## AlSc2YN4 [#139], uniaxial strain ε = -1.2% along [001]
PET-MAD-S 1.6 (machine-learned potential) results
average volume per atom: 11.5 Å3/atom

## Ni3Sb [P63/mmc], +0.5% biaxial strain in the (0001) plane
GGA-PBEsol results
average volume per atom: 12.5 Å3/atom
experiment: unstrained Ni3Sb (Pmmn): volume 13.02 Å³/atom (diffraction)

## zincite (ZnO)
BLYP results
average volume per atom: 12.8 Å3/atom
experiment: volume 11.90 Å³/atom (298 K, diffraction)

## ordered Hf0.25Zr0.5Ti0.25O2 [#82], +1% (001) biaxial strain
MACE-MPA-0+D3(BJ) (machine-learned potential) results
average volume per atom: 11.3 Å3/atom

## rutile HfO2 [#136]
PET-OMAD-S (machine-learned potential) results
average volume per atom: 12.4 Å3/atom
experiment: HfO2 (P21/c): volume 11.53 Å³/atom (diffraction)

## SnTiSr2O6 [#87], uniaxial strain ε = +3% along [110]
GGA-PBE results
average volume per atom: 13.2 Å3/atom

## B11 AgTi [#129]
GGA-PBEsol results
average volume per atom: 16.6 Å3/atom
experiment: AgTi (P4/mmm): volume 17.17 Å³/atom (diffraction)

## NiRb2Te2 [#71], uniaxial strain ε = -1% along [010]
r²SCAN+rVV10 results
average volume per atom: 32.9 Å3/atom

## SrCeO3 [P3m1], -1% biaxial strain in the (0001) plane
r²SCAN results
average volume per atom: 15.2 Å3/atom

## Al2PAs [P3m1]
LDA results
average volume per atom: 21.1 Å3/atom

## Sr2Nb2O7 [Cmc21]
r²SCAN results
average volume per atom: 13.9 Å3/atom
experiment: volume 13.58 Å³/atom (diffraction)

## zinc-blende Si0.5Ge0.5
GFN1-xTB (tight binding) results
average volume per atom: 23.1 Å3/atom